1. Ga2TeSe (P3m1), sheet, 4 layers: HSE06@PBE (remark: doubtful) ionization potential (IP) 4.55 eV
2. rhombohedral GeSe, atomically thin sheet, 1 layer: rSCAN calculated direct band gap 2.808 eV; vs expt.: GeSe (Pnma): smallest direct gap = 1.52 eV (nanostructure, 4 layers, diffuse reflectance)
3. Zr3RuW2Si3, thin (010)-oriented layer, about 12 Å thick ({10-10} on the underlying hexagonal axes), with Pt for the outermost Si: r2SCAN electron work function 4.16 eV
4. rock-salt CdO, (001) face, 9.4 Å film: SevenNet-0 (machine-learned potential) surface energy per unit area 0.52 J m-2; vs expt.: CdO (Fm-3m): mean surface energy = 0.5 J/m² (rough surface enthalpy from heat of dissolution of powder, heat of solution calorimetry)